* MnO2 (No. 61): r2SCAN+U calculated minimum direct energy gap 1.07 eV [lab value: MnO2 (P42/mnm): band gap 0.26 eV (powder)]
* MnKCl3 (No. 127): r2SCAN+U calculated minimum direct energy gap 4.66 eV
* Rb2MgHgF6 (Fm-3m): PBE0 calculated minimum direct energy gap 5.87 eV, calculated density 5.31 g/cc, energy above the lowest-energy combination of other phases -3 meV/atom
* NiMg2F7 (No. 2): r2SCAN+U calculated minimum direct energy gap 1.71 eV
* ZnCu2SiTe4 (No. 121): HSE06+D3 calculated minimum direct energy gap 1.31 eV, calculated density 5.95 g/cc, energy above the lowest-energy combination of other phases -6 meV/atom [lab value: band gap 1.47 eV (stannite, 300 K, direct), density 5.77 g/cm³ (stannite, 300 K, X-ray)]
* GaCuCl4 (No. 112): PBE calculated minimum direct energy gap 1.83 eV
* CaSrSi (No. 62): r2SCAN+rVV10 calculated minimum direct energy gap 0.68 eV
* PdHgK2F6 (No. 225): HSE06 calculated minimum direct energy gap 2.66 eV
* Sc2Ho4O9 (No. 12): HSE06 (remark: 4f levels left out) calculated minimum direct energy gap 5.56 eV
* WBeBa2O6 (No. 160): PBE0 calculated minimum direct energy gap 5.77 eV, calculated density 6.66 g/cc
* AuLaCsSb (No. 160): r2SCAN+rVV10 calculated minimum direct energy gap 1.25 eV
* Li2KH3S3 (No. 8): HSE06 calculated minimum direct energy gap 4.52 eV
* NiAs-type MnSe: PBE calculated minimum direct energy gap 0.55 eV [lab value: MnSe (F-43m): band gap 3.4 eV (film)]
* LiAlTe2 (P41212): r2SCAN+rVV10 calculated minimum direct energy gap 2.86 eV
* TlNO3 (No. 59): HSE06 calculated minimum direct energy gap 4.42 eV
* Be2BaN2 (No. 140): HSE06 calculated minimum direct energy gap 2.38 eV
* Li2ZnSiS4 (I-4): HSE06 calculated minimum direct energy gap 4.57 eV, calculated density 2.51 g/cc, energy above the lowest-energy combination of other phases -24 meV/atom
* CaMnO3 (I4/mcm): r2SCAN+U calculated minimum direct energy gap 1.15 eV [lab value: CaMnO3 (Pnma): optical gap 1.55 eV (at room temperature, from the onset of optical conductivity)]
* Pa2O3Cl4 (C2/m): r2SCAN+rVV10 calculated minimum direct energy gap 2.95 eV
* argyrodite Na6PS5I: HSE06 calculated minimum direct energy gap 3.35 eV
* RbSbF6 (No. 225): HSE06 calculated minimum direct energy gap 8.10 eV, calculated density 2.54 g/cc
* Cs2AgTaS4 (F222): HSE06 calculated minimum direct energy gap 3.51 eV
* AuPbF3 (No. 62): HSE06 calculated minimum direct energy gap 4.13 eV
* SnAg2Tl2Te4 (No. 13): r2SCAN+rVV10 calculated minimum direct energy gap 0.27 eV
* wurtz-kesterite SnZnLi2Se4: HSE06 calculated minimum direct energy gap 2.58 eV [lab value: band gap 1.87 eV (monoclinic)]
* Li2AlCrO4 (C2/m): r2SCAN+U calculated minimum direct energy gap 3.95 eV
* PdTl2Cl4 (No. 123): HSE06 calculated minimum direct energy gap 2.84 eV
* LiAgPdI6 (R-3): HSE06 calculated minimum direct energy gap 0.95 eV
* Cu3Y3Sb4 (No. 220): r²SCAN calculated minimum direct energy gap 0.47 eV
* BeCsCl3 (No. 62): HSE06 calculated minimum direct energy gap 7.30 eV
* BiCo2Zr2Sb (No. 115): HSE06 calculated minimum direct energy gap 1.45 eV
* BiTlPo2 (No. 194): HSE06 calculated minimum direct energy gap 0.42 eV